Computed values

WC gives trigonal RhCuAl$_{2}$ (P3m1) (remark: doubtful) a density of states N(E) averaged over approximately E$_{F}$ ± 0.2 eV of 0.462 states/eV per atom.
DFT (PBEsol) predicts that trigonal Hf$_{2}$ZrC$_{3}$ (P$\bar{3}$m1) (fixed Hf$_{2}$TiC$_{3}$ cell) has a density of states N(E) averaged over approximately E$_{F}$ ± 0.2 eV of 0.138 states/eV per atom, a polarization-averaged intraband plasma energy of 3.477 eV, a bare in-plane plasma frequency ω$_{p}$,ab of 3.449 eV, a ħω_p,c of 3.533 eV, a direction-averaged ρλ of 27.94 10⁻¹⁶ Ω m² and a bulk resistivity × MFP, basal plane of 28.79 10⁻¹⁶ Ω m².
DFT-LDA gives hexagonal LiPt (P$\bar{6}$m2) (remark: doubtful) a density of states N(E) averaged over approximately E$_{F}$ ± 0.2 eV of 0.292 states/eV per atom.
LDA+SOC gives α-tin (Fd$\bar{3}$m) a density of states N(E) averaged over approximately E$_{F}$ ± 0.2 eV of 0.084 states/eV per atom.
DFT-LDA gives MoTaCN (P4/mmm) a density of states N(E) averaged over approximately E$_{F}$ ± 0.2 eV of 0.525 states/eV per atom and an average band velocity magnitude at E$_{F}$ of 6.498 10⁵ m/s.
DFT (PBE) predicts that Ti2MoCN2 (I4mm, tetragonal) has a density of states N(E) averaged over approximately E$_{F}$ ± 0.2 eV of 0.436 states/eV per atom.
DFT (PBEsol) gives antiperovskite MgCNi$_{3}$ a density of states N(E) averaged over approximately E$_{F}$ ± 0.2 eV of 0.868 states/eV per atom, a polarization-averaged intraband plasma energy of 3.386 eV and a direction-averaged ρλ of 10.95 10⁻¹⁶ Ω m². Measurements on it find a plasma energy of 2.11 eV (polycrystal, 300 K, Drude-Lorentz fit to infrared conductivity).
DFT (PBE) predicts that cubic YPt$_{2}$ (Fd$\bar{3}$m) (fixed LaPt$_{2}$ cell) has a density of states N(E) averaged over approximately E$_{F}$ ± 0.2 eV of 0.588 states/eV per atom.
DFT (PBE) gives B2AlP2As (P3m1) a density of states N(E) averaged over approximately E$_{F}$ ± 0.2 eV of 0.218 states/eV per atom.
DFT-LDA predicts that Cu3Au-type ZrIr$_{3}$ (biaxial ε$_{∥}$ = -1.5%, (001) plane) has a density of states N(E) averaged over approximately E$_{F}$ ± 0.2 eV of 0.631 states/eV per atom, an average band velocity magnitude at E$_{F}$ of 5.613 10⁵ m/s, an E$_{strain}$ of 9.868 meV/atom and a mean biaxial stress (tension positive) of -7.165 GPa.
r2SCAN meta-GGA gives L10 AuCu (P = 9 GPa) a density of states N(E) averaged over approximately E$_{F}$ ± 0.2 eV of 0.284 states/eV per atom and an average band velocity magnitude at E$_{F}$ of 11.70 10⁵ m/s.
r2SCAN meta-GGA gives tetragonal LaRuGa (P4/nmm) (fixed LaRuSi cell) a density of states N(E) averaged over approximately E$_{F}$ ± 0.2 eV of 0.733 states/eV per atom, a polarization-averaged intraband plasma energy of 2.763 eV, a bare in-plane plasma frequency ω$_{p}$,ab of 2.931 eV, a ħω_p,c of 2.392 eV, a direction-averaged ρλ of 20.62 10⁻¹⁶ Ω m² and a bulk resistivity × MFP, basal plane of 18.26 10⁻¹⁶ Ω m².
DFT (PBEsol) predicts that AgAl3 (P-6m2) has a density of states N(E) averaged over approximately E$_{F}$ ± 0.2 eV of 0.313 states/eV per atom, an average band velocity magnitude at E$_{F}$ of 10.73 10⁵ m/s, a Voigt–Reuss–Hill shear modulus of 35.81 GPa, a VRH-averaged elastic modulus E of 95.15 GPa, a C$_{11}$ of 143.2 GPa and a C$_{12}$ of 62.00 GPa.
optB88-vdW gives BaZn2Si2 (I4/mmm) a density of states N(E) averaged over approximately E$_{F}$ ± 0.2 eV of 0.201 states/eV per atom.
DFT-LDA gives hexagonal CuPt (P$\bar{6}$m2) a density of states N(E) averaged over approximately E$_{F}$ ± 0.2 eV of 0.405 states/eV per atom and an average band velocity magnitude at E$_{F}$ of 7.739 10⁵ m/s.
DFT (PBE) predicts that orthorhombic BaSn (Cmcm) has a density of states N(E) averaged over approximately E$_{F}$ ± 0.2 eV of 0.377 states/eV per atom and an average band velocity magnitude at E$_{F}$ of 3.358 10⁵ m/s.
DFT-LDA gives A15 V$_{3}$Pt a density of states N(E) averaged over approximately E$_{F}$ ± 0.2 eV of 1.306 states/eV per atom.
DFT (PBE) predicts that tetragonal TiWPtCu (P4mm) has a density of states N(E) averaged over approximately E$_{F}$ ± 0.2 eV of 1.019 states/eV per atom and an average band velocity magnitude at E$_{F}$ of 2.124 10⁵ m/s.
vdW-DF-C09 predicts that cubic MgAg$_{2}$Cd (Fm$\bar{3}$m) (fixed MgAg$_{2}$Zn cell) has a density of states N(E) averaged over approximately E$_{F}$ ± 0.2 eV of 0.243 states/eV per atom and an average band velocity magnitude at E$_{F}$ of 14.22 10⁵ m/s.
DFT (PBEsol) gives hexagonal CaZn$_{5}$ (P6/mmm) a density of states N(E) averaged over approximately E$_{F}$ ± 0.2 eV of 0.333 states/eV per atom, a polarization-averaged intraband plasma energy of 6.229 eV, a bare in-plane plasma frequency ω$_{p}$,ab of 5.893 eV, a ħω_p,c of 6.851 eV, a direction-averaged ρλ of 11.74 10⁻¹⁶ Ω m² and a bulk resistivity × MFP, basal plane of 12.38 10⁻¹⁶ Ω m².
DFT-LDA predicts that cubic TiNi$_{2}$Sn (Fm$\bar{3}$m) (P = 8 GPa) has a density of states N(E) averaged over approximately E$_{F}$ ± 0.2 eV of 0.598 states/eV per atom and an average band velocity magnitude at E$_{F}$ of 3.275 10⁵ m/s.
DFT (PBEsol) predicts that orthorhombic VWN$_{2}$ (Imm2) has a density of states N(E) averaged over approximately E$_{F}$ ± 0.2 eV of 0.490 states/eV per atom, an average band velocity magnitude at E$_{F}$ of 4.090 10⁵ m/s, a Voigt–Reuss–Hill shear modulus of 250.7 GPa, a VRH-averaged elastic modulus E of 618.2 GPa, a polarization-averaged intraband plasma energy of 5.221 eV and a direction-averaged ρλ of 8.150 10⁻¹⁶ Ω m².
rSCAN gives tetragonal Pt$_{2}$CuAg (P4/mmm) a density of states N(E) averaged over approximately E$_{F}$ ± 0.2 eV of 0.679 states/eV per atom and an average band velocity magnitude at E$_{F}$ of 4.794 10⁵ m/s.
DFT (PBE) gives 1T-palladium ditelluride a density of states N(E) averaged over approximately E$_{F}$ ± 0.2 eV of 0.491 states/eV per atom and an average band velocity magnitude at E$_{F}$ of 6.356 10⁵ m/s.
DFT (PBEsol) predicts that cubic V$_{3}$CdN (Pm$\bar{3}$m) has a density of states N(E) averaged over approximately E$_{F}$ ± 0.2 eV of 1.427 states/eV per atom, a Voigt–Reuss–Hill shear modulus of 51.11 GPa, a VRH-averaged elastic modulus E of 142.0 GPa, a C$_{11}$ of 268.3 GPa, a C$_{12}$ of 184.9 GPa and a C$_{44}$ of 58.55 GPa.
DFT (PBEsol) gives tetragonal MoCo$_{2}$Al (P4/mmm) (fixed NbCo$_{2}$Al cell) a density of states N(E) averaged over approximately E$_{F}$ ± 0.2 eV of 0.596 states/eV per atom, an average band velocity magnitude at E$_{F}$ of 3.333 10⁵ m/s, a polarization-averaged intraband plasma energy of 4.478 eV, a bare in-plane plasma frequency ω$_{p}$,ab of 4.567 eV, a ħω_p,c of 4.294 eV and a direction-averaged ρλ of 11.57 10⁻¹⁶ Ω m².
DFT (PBEsol) predicts that rhombohedral dibarium nitride (R$\bar{3}$m) (P = 1 GPa) has a density of states N(E) averaged over approximately E$_{F}$ ± 0.2 eV of 0.681 states/eV per atom, an average band velocity magnitude at E$_{F}$ of 2.822 10⁵ m/s, a polarization-averaged intraband plasma energy of 2.352 eV, a bare in-plane plasma frequency ω$_{p}$,ab of 2.730 eV, a ħω_p,c of 1.301 eV and a direction-averaged ρλ of 26.73 10⁻¹⁶ Ω m².
PBEsol+SOC predicts that rutile rhodium dioxide (biaxial ε$_{∥}$ = -3%, (110) plane) has a density of states N(E) averaged over approximately E$_{F}$ ± 0.2 eV of 0.556 states/eV per atom.
DFT (PBEsol) predicts that cubic CuMgPdSn (F$\bar{4}$3m) has a density of states N(E) averaged over approximately E$_{F}$ ± 0.2 eV of 0.247 states/eV per atom, an average band velocity magnitude at E$_{F}$ of 11.06 10⁵ m/s, a Voigt–Reuss–Hill shear modulus of 31.00 GPa, a VRH-averaged elastic modulus E of 85.05 GPa, a C$_{11}$ of 123.4 GPa and a C$_{12}$ of 104.2 GPa.
DFT (PBE) gives tetragonal Ta$_{3}$NbC$_{4}$ (P4/mmm) a density of states N(E) averaged over approximately E$_{F}$ ± 0.2 eV of 0.308 states/eV per atom.
DFT-LDA gives CaCu5-type YCu$_{5}$ a density of states N(E) averaged over approximately E$_{F}$ ± 0.2 eV of 0.520 states/eV per atom.
DFT (PBEsol) gives collapsed tetragonal Ca122 a density of states N(E) averaged over approximately E$_{F}$ ± 0.2 eV of 0.481 states/eV per atom, a Voigt–Reuss–Hill shear modulus of 67.14 GPa, a VRH-averaged elastic modulus E of 165.9 GPa, a C$_{11}$ of 229.0 GPa, a C$_{12}$ of 72.88 GPa and a C$_{13}$ of 62.16 GPa.